Crystal  Space group  System  lab value  Method  Remark  Result
TaNbWC3  Imm2, No. 44  -  -  PBEsol  -  electronic density of states near the Fermi level (within about 0.2 eV) 0.389 states/eV per atom; free-carrier plasma energy averaged over all directions 7.057 eV; mean ρ0 × λ over crystal directions 7.582 10⁻¹⁶ Ω m²
ordered Ta0.75Nb0.25C  C2/m, No. 12  (001) plane strained biaxially by +3%  -  r2SCAN  -  electronic density of states near the Fermi level (within about 0.2 eV) 0.340 states/eV per atom; energy difference ΔE with respect to the unstrained lattice 40.91 meV atom⁻¹; mean in-plane stress (negative in compression) 18.72 GPa
δ-WN  P-6m2  -  -  r²SCAN+rVV10  -  electronic density of states near the Fermi level (within about 0.2 eV) 0.479 states/eV per atom; mean Fermi velocity ⟨vF⟩ 7.463 10⁵ m/s
hexagonal close-packed Tc  -  ε = +2.4% along [1-100], all other strain components zero  -  vdW-DF-cx  -  electronic density of states near the Fermi level (within about 0.2 eV) 1.038 states/eV per atom; mean Fermi velocity ⟨vF⟩ 4.892 10⁵ m/s; axial stress under uniaxial loading (tensile positive) 11.48 GPa
NaPb3  Pm-3m  -  -  PBE  -  electronic density of states near the Fermi level (within about 0.2 eV) 0.530 states/eV per atom; Voigt–Reuss–Hill shear modulus 11.67 GPa; VRH Young's modulus 31.35 GPa; C11 44.05 GPa; C12 27.93 GPa; C44 14.96 GPa
B2 AuCd  Pm-3m, No. 221  -  -  revPBE  -  electronic density of states near the Fermi level (within about 0.2 eV) 0.247 states/eV per atom; mean Fermi velocity ⟨vF⟩ 15.36 10⁵ m/s
WCrN2  P-3m1  -  -  PBEsol  -  electronic density of states near the Fermi level (within about 0.2 eV) 0.686 states/eV per atom; mean Fermi velocity ⟨vF⟩ 4.367 10⁵ m/s; largest atomic spin magnetic moment 0.000 μB
GaPNSb  P3m1, No. 156  keeping the GaBNSb lattice  -  LDA  -  electronic density of states near the Fermi level (within about 0.2 eV) 0.296 states/eV per atom; mean Fermi velocity ⟨vF⟩ 5.456 10⁵ m/s
PtAg2NiSi4  Pm  on the lattice of PtPd2NiSi4  -  LDA  -  electronic density of states near the Fermi level (within about 0.2 eV) 0.376 states/eV per atom
ordered ZnS0.75Se0.25  R-3m, No. 166  under an applied pressure of 1.5 GPa  -  WC  -  electronic density of states near the Fermi level (within about 0.2 eV) 0.124 states/eV per atom
ordered Sr0.5Ca0.5NbO3  P4/mmm, No. 123  -  -  rSCAN  -  electronic density of states near the Fermi level (within about 0.2 eV) 0.239 states/eV per atom
orthorhombic PtSi  -  -  -  RPBE  -  electronic density of states near the Fermi level (within about 0.2 eV) 0.231 states/eV per atom
NbTi2O6  P-3m1, No. 164  -  -  PBE  doubtful: the average over energy may be far from the value at the Fermi level itself, and can even change the other way  electronic density of states near the Fermi level (within about 0.2 eV) 0.589 states/eV per atom
ZrCo2  Fd-3m, No. 227  -  -  LDA  -  electronic density of states near the Fermi level (within about 0.2 eV) 1.173 states/eV per atom
ordered Sn0.5Si1.5GeC  Pmm2, No. 25  -  -  PBEsol  -  electronic density of states near the Fermi level (within about 0.2 eV) 0.229 states/eV per atom
Sn2FeTaO6  P4/mmm, No. 123  -  -  PBE  not the ground state  electronic density of states near the Fermi level (within about 0.2 eV) 0.299 states/eV per atom; spin polarization P close to the Fermi level -47.62 %; largest atomic spin magnetic moment 3.409 μB
BiNbS2Se2  P3m1, No. 156  -  -  r²SCAN+rVV10  -  electronic density of states near the Fermi level (within about 0.2 eV) 0.772 states/eV per atom
B1 AgF  -  -  -  PBE  doubtful  electronic density of states near the Fermi level (within about 0.2 eV) 0.140 states/eV per atom
rock salt LaP  -  (001) plane strained biaxially by -3%  -  PBE+D3(BJ)  doubtful  electronic density of states near the Fermi level (within about 0.2 eV) 0.127 states/eV per atom
Fe3N  P6_322, No. 182  (11-20) plane strained biaxially by -2%  unstrained Fe3N (P6322): ordered moment = 2 μB (powder, for Fe, SQUID magnetometry)  PBEsol  -  electronic density of states near the Fermi level (within about 0.2 eV) 0.892 states/eV per atom; spin polarization P close to the Fermi level -32.72 %; largest atomic spin magnetic moment 1.937 μB; mean in-plane stress (negative in compression) -7.826 GPa
TaMoRhCo  Pmmm, No. 47  under an applied pressure of 7.5 GPa  -  PBEsol  -  electronic density of states near the Fermi level (within about 0.2 eV) 0.865 states/eV per atom; mean Fermi velocity ⟨vF⟩ 4.800 10⁵ m/s
KFe2Se2  I4/mmm, No. 139  under an applied pressure of 1.5 GPa  -  RPBE  doubtful  electronic density of states near the Fermi level (within about 0.2 eV) 0.572 states/eV per atom
TlGaAs2  P4/mmm, No. 123  -  -  r2SCAN  -  electronic density of states near the Fermi level (within about 0.2 eV) 0.349 states/eV per atom; mean Fermi velocity ⟨vF⟩ 9.117 10⁵ m/s
ordered HfTe1.5S1.5  -  2D form  -  PBEsol  -  electronic density of states near the Fermi level (within about 0.2 eV) 0.226 states/eV per atom